Compound & Symmetry & System & Functional & Remark & Volume [Å³/atom] & experimental value \\
\hline
InGaAl2Sb4 & Cm & - & HSE & - & 30.6 & - \\
Ba3SrAg4S6 & Cm & - & PET-OMAD-S (machine-learned potential) & - & 24.1 & - \\
CoGaSc2 & P4/mmm & - & HSE & doubtful & 17.8 & - \\
Cl2Hg3Te2 & I2_13 & - & r2SCAN+D3(BJ) & - & 29.1 & volume 29.01 Å³/atom (diffraction) \\
AsB2N & P-4m2 & +0.5% isotropic strain within the (001) plane & SG4 & - & 9.4 & - \\
AsBSi2 & I-42d & - & HSE & - & 16.1 & - \\
AlIn4N5 & R3m & - & PET-OMAD-S (machine-learned potential) & - & 14.5 & - \\
D022 niobium trialuminide & - & -2.4% isotropic strain within the (110) plane & optB88-vdW & - & 15.5 & - \\
Nb7Pt & I4/mmm & - & r²SCAN & - & 17.5 & - \\
MgS3Sn & R-3 & - & rVV10 & - & 21.8 & - \\
C15 TaV2 & - & - & PET-OMAD-S (machine-learned potential) & - & 14.6 & volume 15.29 Å³/atom (diffraction) \\
Ca2MgTe3 & P-3m1 & - & DFT-LDA & - & 28.4 & - \\
FrYTe2 & P63/mmc & - & r²SCAN & - & 40.6 & - \\
RuTiV2 & F-43m & - & PET-MAD-S 1.6 (machine-learned potential) & - & 14.0 & - \\
Ag2HgSSe3Sn & Cm & - & r²SCAN & - & 27.2 & - \\
Co3CuNi2 & P4/mmm & - & HSE & - & 11.5 & - \\
MoP (molybdenum monophosphide) & P-6m2 & +2% isotropic strain within the (11-20) plane & HISS & - & 14.3 & unstrained MoP (P-6m2): volume 14.35 Å³/atom (diffraction) \\
NaYS2 (sodium yttrium sulfide) & I4_1/amd & - & optB88-vdW & - & 22.2 & NaYS2 (R-3m): volume 22.49 Å³/atom (302 K, diffraction) \\
Cu3La6Ni & Amm2 & - & r²SCAN & - & 26.8 & - \\
I6K2LaRb & R3 & - & GGA-PBEsol & - & 49.5 & - \\
IrSc2Zn & Fm-3m & - & LAK & - & 18.0 & - \\
W (wolfram) & - & [110] axis strained uniaxially by +1.5% & r²SCAN & - & 16.0 & unstrained W (Im-3m): volume 15.85 Å³/atom (diffraction) \\
Al3As2InPSb & Pm & - & r²SCAN & - & 25.1 & - \\
NbOS5SnTa & Cm & - & SevenNet-0 (machine-learned potential) & - & 23.1 & - \\
CSScY & P-6m2 & - & GGA-PBEsol & - & 16.7 & - \\
CaMg2Te3 & Immm & - & r²SCAN & - & 28.4 & - \\
CuGeTi & P4/nmm & - & SevenNet-l3i5 (machine-learned potential) & - & 14.9 & - \\
CuPdRhZr & Pmmm & - & PET-OMat-S (machine-learned potential) & - & 15.4 & - \\
NZr2 & I4_1/amd & +1.5% isotropic strain within the (001) plane & GGA-PBEsol & - & 16.3 & - \\
In3La4Ni & Pmm2 & - & SG4 & - & 29.0 & - \\
Ge2Si & P3m1 & - & WC & - & 21.9 & - \\
chalcopyrite CuInS2 & I-42d & - & vdW-DF-cx & - & 21.4 & volume 21.20 Å³/atom (diffraction) \\